Computed values

crystal & symmetry & theory & remark & result & observed \\
\hline
monoclinic K$_3$BAs$_2$ & C2/c, monoclinic & r2SCAN+rVV10 & - & volumetric mass density 2.54 g/cc; formation energy with respect to competing phases -15 meV atom⁻¹; crystal binding energy relative to isolated atoms 3.03 eV per atom & density 2.464 g/cm³ (monoclinic, calculated from X-ray cell) \\
titanium tin carbide MAX phase & - & r2SCAN & - & phonon-limited resistivity at room temperature along the most conductive direction (r2SCAN) 11.19 μΩ-cm; ρ$_{max}$/ρ$_{min}$ over crystal directions in r2SCAN 2.5; ρ$_{ph}$(77 K) from Ziman's formula with r2SCAN 1.40 μΩ-cm; temperature coefficient of the phonon-limited resistivity at room temperature in r2SCAN 0.42 % per K; electron transport lifetime τ$_{tr}$ at room temperature (Drude model, r2SCAN) 16.3 fs; plasma energy ħω_p (r2SCAN) 4.63 eV & - \\
rhombohedral Li$_4$CN$_2$F$_2$ & R-3m, rhombohedral & HSE06 & - & volume 10 Å³/atom & - \\
tetragonal silver(I,III) oxide & - & r2SCAN & - & off-diagonal share of κ$_{lat}$ at room temperature with the r2SCAN meta-GGA 9 %; max-to-min anisotropy ratio of the phonon thermal conductivity at room temperature from r²SCAN BTE calculations 1.18; r2SCAN BTE phonon thermal conductivity κ$_{ph}$ in the direction of poorest heat conduction at room temperature 3.22 W m-1 K-1; mean phonon Γ/ω (r2SCAN, 300 K) 1.6 %; r2SCAN-BTE phonon thermal conductivity at room temperature, maximised over all directions 3.82 W m-1 K-1; phonon mean free path at 50% cumulative lattice thermal conductivity at room temperature (BTE, r2SCAN) 6.4 nm & - \\
rhombohedral CsGaH$_3$ (cesium gallium hydride) & R-3m, rhombohedral & r2SCAN & - & volume 23 Å³/atom & - \\
rhombohedral caesium dichloroiodide & R-3m, rhombohedral & PBE & - & volume 39 Å³/atom & volume 35.27 Å³/atom (diffraction) \\
orthorhombic Sn$_3$SeS$_2$ & Ama2, orthorhombic & r2SCAN & - & optical dielectric constant 12.37; wavenumber of the lowest optical phonon at the Γ point 45 1/cm; frequency of the highest optical mode at the Γ point (LO–TO splitting included) 281 1/cm & - \\
orthorhombic YCoAlSi (yttrium cobalt aluminum silicide) & Cmcm, orthorhombic & PBEsol & - & volumetric mass density 5.04 g/cc; total density of states (TDOS) at E$_F$ 0.76 per eV per atom & - \\
CsNa(N3)2 & R-3m & r2SCAN & - & ΔH$_f$ -0.1 eV per atom & - \\
orthorhombic Ca-Pd-Sn compound CaPdSn & Pnma, orthorhombic & r2SCAN & - & minimum plasma frequency over all directions 3.23 eV; ω$_p$ (maximum over directions) 4.15 eV; root-mean-square band velocity at E$_F$ 5.99 10⁵ m/s; ρ × λ 21.0 10⁻¹⁶ Ω m²; minimum ρλ over the transport axes 17.6 10⁻¹⁶ Ω m²; resistivity–mean free path product along the least favorable axis 30.9 10⁻¹⁶ Ω m² & - \\
orthorhombic rhodium ditelluride & Pnma, orthorhombic & phonons alone in r2SCAN, at 300 K & - & electronic mean free path ℓ at room temperature calculated with r²SCAN 7.8 nm & - \\
trigonal SrZn$_2$P$_2$ (strontium zinc phosphide) & P-3m1, trigonal & HSE06 & - & calculated E$_g$ 1.5 eV & optical gap 1.7 eV (an indirect gap, at an unstated temperature, from a diffuse-reflectance Tauc plot, on a powder) \\
cubic CsNbI$_6$ (cesium niobium iodide) & F-43m, cubic & a relaxation time of 10 fs in r2SCAN with spin-orbit coupling & - & peak thermoelectric power factor (PF) for electrons at 600 K with a constant relaxation time of 10 fs 29.2 μW/(cm K²); power factor S²σ at optimal hole doping at 600 K for a relaxation time of 10 fs 38.5 μW/(cm K²) & - \\
rhombohedral Y$_2$BiI (yttrium bismuth iodide) & R-3m, rhombohedral & r2SCAN & - & volumetric mass density 6.66 g/cc; formation energy with respect to competing phases 231 meV atom⁻¹; crystal binding energy relative to isolated atoms 3.85 eV per atom; total density of states (TDOS) at E$_F$ 0.53 per eV per atom & - \\
hexagonal CaScNi$_2$As$_2$ (calcium scandium nickel arsenide) & P6$_3$/mmc, hexagonal & r2SCAN, for the best-conducting or the mean polarisation & - & energy ħω_pl of the lowest plasma resonance (highest-conductivity or mean polarisation) 15.57 eV & - \\
BiInSe3 & P21/m & HSE06+D3 & - & net magnetization 0.0 Bohr magnetons per atom & - \\
O3-sodium chromite & R-3m, rhombohedral & r2SCAN+U & - & maximum atomic magnetic moment μ$_{max}$ 2.45 μ_B; spontaneous magnetization 0.00 T; energy advantage of parallel spin alignment over the best alternative arrangement -19 meV per magnetic atom & - \\
orthorhombic Na$_2$SrSnSe$_4$ (sodium strontium tin selenide) & Fmm2, orthorhombic & r2SCAN+rVV10 & without LO-TO splitting & highest phonon wavenumber at q = 0 (without LO–TO splitting) 241 1/cm & - \\
D023 hafnium trialuminide & - & r2SCAN & - & ρ(300 K) 11 μΩ-cm & resistivity 16.8 μΩ cm (293 K) \\
tetragonal Lu-Pt-Ga compound LuPt$_2$Ga$_2$ & I4/mmm, tetragonal & r2SCAN & - & flat-surface absorptance averaged over the solar spectrum 32 %; localized surface plasmon resonance quality factor −ε$_1$/ε$_2$ at 633 nm 1.33; R(633 nm) 73 %; T$_{vis}$ (daylight, 10 nm thick film) 50 % & - \\
ilmenite cadmium titanium oxide & - & DD-r2SCANH with spin-orbit coupling & - & calculated E$_g$ 5.2 eV & CdTiO3 (R-3): band gap 3.98 eV (film, 125.07 nm, UV-Vis transmission) \\
MgThO3 & Pnma & r2SCAN & - & net magnetization 0.0 Bohr magnetons per atom & - \\
CaZn(SeCN)4 & P1 & r2SCAN & - & static dielectric constant 5 & - \\
rhombohedral AgRhS$_2$ (silver rhodium sulfide) & R3m, rhombohedral & HSE06 & - & calculated E$_g$ 1.6 eV & - \\